Calculated properties

ScGaN2(11-20) slab (#156), 10.1 Å thin film / HSE03 / EA: 2.12 eV
NbMnN(110) slab (#109), 4.5 Å thin film / PBE / surface energy per unit area: 1.88 J m⁻²
Co2NiSi6 (#139) / r2SCAN+rVV10 / near-Fermi-level density of states (DOS, window half-width ≈ 0.2 eV): 0.226 states/eV per atom
α-silicon nitride / r2SCAN (remark: doubtful: it includes the strain energy of another functional's geometry) / formation energy from the elements: -1.33 eV/atom; vs expt.: formation enthalpy = -828.7 kJ/mol (powder, 298.15 K, fluorine combustion calorimetry)
AgO4I(100) slab (#121), 5.2 Å thin film / PBE+D3 (remark: doubtful: it includes the strain energy of another functional's geometry) / surface energy per unit area: 0.40 J m⁻²
SnGe2SeTe2(11-20) slab (#156), 8.5 Å thin film / LDA / calculated VBM–CBM gap: 0.62 eV
La2OS2(010) slab (#62), 6.1 Å thin film / PBE / calculated VBM–CBM gap: 2.15 eV
monoclinic dicopper tin trisulfide(010) slab, 17.2 Å thin film / PBEsol / mean nearest-neighbour distance: 2.287 Å / film thickness t from the outermost nuclear positions: 15.65 Å / minimum nearest-neighbour distance: 2.201 Å
α-cadmium sulfate(100) slab, 6.5 Å thin film / PBE / EA: 4.47 eV
Co4Pd3(100) slab (#12), 10.4 Å thin film / PBEsol / near-Fermi-level density of states (DOS, window half-width ≈ 0.2 eV): 1.074 states/eV per atom / spin polarization P close to the Fermi level: -70.85 % / maximum spin magnetic moment on a single atom: 1.926 μ_B
Li2MgC2O6 (R-3) / PBE / average electronic part of the relative permittivity: 2.602 / n_∞ (orientational average): 1.613 / birefringence n_∥ − n_⊥ relative to the optic axis: -0.170
CuGaAl, (110) film, approximately 8 Å thick / PBEsol / work function: 4.73 eV
graphite (C) (P63/mmc) / LDA (remark: doubtful: the pseudopotential, basis or grid may have caused an error) / average volume per atom: 8.3 A^3/atom; vs expt.: volume = 8.82 Å³/atom (diffraction)
hafnium oxysulfide (HfOS) (#198) / PBE0@PBE / calculated min. direct gap: 5.572 eV
Hg5S3Se2 (#160) / LDA (remark: doubtful: it includes the strain energy of another functional's geometry) / formation energy from the elements: -0.23 eV/atom
3R-molybdenum disulfide (#160), sheet, 3-layer / LDA (remark: doubtful) / EA: 4.42 eV; vs expt.: MoS2 (P63/mmc): electron affinity = 4 eV